Computed values

r2SCAN gives CaGa2Sb2O7 (R32, rhombohedral) a V/N of 15.9 A^3/atom.

Measurements on AuCl2 (P-1) find a volume of 25.38 Å³/atom (diffraction). r2SCAN+rVV10 gives gold dichloride (P-1, triclinic) a V/N of 24.7 A^3/atom.

optB86b-vdW predicts that Pb4As3 (R-3m, rhombohedral) has a formation energy from the elements of -0.01 eV per atom.

HSE06 gives Ba4RhO6 (I4/mmm) a calculated band gap of 0.00 eV.

r2SCAN+rVV10 gives Sc4GaTe3 (P2/c, monoclinic) a hyperbolic window width ΔE of 0.00 eV, a CIE 1976 a,b chroma of 5, a CIE L* of 67, an a* of 2, a colour coordinate b* of 5 and a minimum plasma energy over polarizations of 2.67 eV.

AMSET (on r2SCAN's bands) gives monoclinic GaTe (C2/m) a photodiode electron mobility μn of 194.7 cm²/(V s) and a mobility μp of holes in the photodiode material of 71.3 cm²/(V s).

strained cells' levels (r2SCAN, without spin-orbit coupling) gives ScNbPd2Sn2 (R3m, rhombohedral) a DP constant for holes of 2.0 eV.

anisotropic Eliashberg theory in r2SCAN gives MgAgIn2 (P4/mmm) (spin-orbit: if heavy) an anisotropic Eliashberg Tc (r2SCAN, with any spin-orbit correction) of 1.0 K.

HSE06 predicts that RuIn3 (P4_2/mnm, tetragonal) has a lattice thermal conductivity along the most conductive direction at room temperature from the Boltzmann transport equation with HSE06 of 4.53 W/mK.

r2SCAN predicts that Zr4AgIn3 (I4/mmm) has a calculated band gap of 0.00 eV.

r2SCAN gives C3A (P1, triclinic) a total magnetic moment per atom of 0.00 μB/atom.

r2SCAN predicts that TlLa4Se3 (I4/mmm) has a V/N of 30.4 A^3/atom.

r2SCAN, from the Fermi surface gives Ti5BSb3 (P6_3/mcm, hexagonal) a direction-averaged plasma frequency of 2.17 eV.

PBE0 gives Sr2La2O5 (Cmce) a total magnetic moment per atom of 0.00 μB/atom.

phonons alone in r2SCAN, at 300 K predicts that Sc5Ge3 (P63/mcm) has an electron λ_mfp (300 K, r2SCAN, any SOC correction applied) of 4.5 nm and a resistivity due to phonon scattering at room temperature, calculated with the r2SCAN functional and any correction for spin-orbit interaction of 86.22 μΩ·cm.

r2SCAN gives YZr5O12 (P1, triclinic) (remark: without LO-TO splitting) a maximum zone-center phonon frequency (no LO-TO splitting) of 715 1/cm.

r2SCAN0 gives Sr3Ga4O9 (P-1) a formation energy from the elements of -2.58 eV per atom.

r2SCAN gives RbRhP (P4/nmm, tetragonal) a formation energy from the elements of -0.72 eV per atom.

When MgSiN2 (Pna21) is measured, the density is 3140 kg/m³ (ceramic, 300 K). PBEsol gives orthorhombic magnesium silicon nitride (Pna2_1, orthorhombic) a crystallographic density Dx of 3.13 g/cm³ and a formation energy ΔEcp relative to the most competing phases of -204 meV atom⁻¹.

Measurements on SnS (Pnma) find a formation enthalpy of -100 kJ/mol (298 K). rev-vdW-DF2 gives TlI-type stannous sulfide a formation energy from the elements of -0.53 eV per atom.

AMSET without the carriers' screening of phonons (r2SCAN's bands fitted to HSE06's, without spin-orbit coupling) predicts that ZnBeO2 (I-42d, tetragonal) (temperature: 300, bands: hse06, carriers: electrons, doping: 18) has an n-type Seebeck coefficient S (n = 10¹⁸ cm⁻³, T = 300 K, AMSET) of -325 μV/K, a peak n-type thermoelectric power factor S²σ at room temperature from AMSET of 2.3 μW/(cm K²), a peak n-type thermoelectric power factor S²σ at room temperature along the most favorable axis, from AMSET of 2.3 μW/(cm K²), a thermoelectric power factor (PF) anisotropy ratio, best/worst axis, with electron doping optimised for the best axis (AMSET, T = 300 K) of 1.1 and a ZT at optimal n-type doping (T = 300 K, assumed κL) of 0.07.

Meep, on r2SCAN+rVV10 predicts that Sc7As3Te6 (C2/m) has a wire-grid extinction ratio (ER) at λ = 365 nm of 26.2 dB and a wire grid polarizer transmission (365 nm) of 66 %.

HSE06 predicts that SnF3 (Fm-3m) has a formation energy from the elements of -2.49 eV per atom.

AMSET without the carriers' screening of phonons (r2SCAN's bands fitted to HSE06's, with spin-orbit coupling) gives diaspore-type scandium oxide hydroxide a ratio of POP to total scattering rate for electrons in the pristine crystal at room temperature of 92 %, a thermoelectric power factor (PF) anisotropy ratio, best/worst axis, with electron doping optimised for the best axis (AMSET, T = 300 K) of 3.1, a peak n-type thermoelectric power factor S²σ at room temperature along the most favorable axis, from AMSET of 15.7 μW/(cm K²), a σ (AMSET, ne = 10¹⁹ cm⁻³, T = 300 K) of 12 S/cm and an electron drift mobility μ computed using AMSET at a carrier density of 10¹⁹ cm⁻³ and 300 K of 7 cm²/(V s).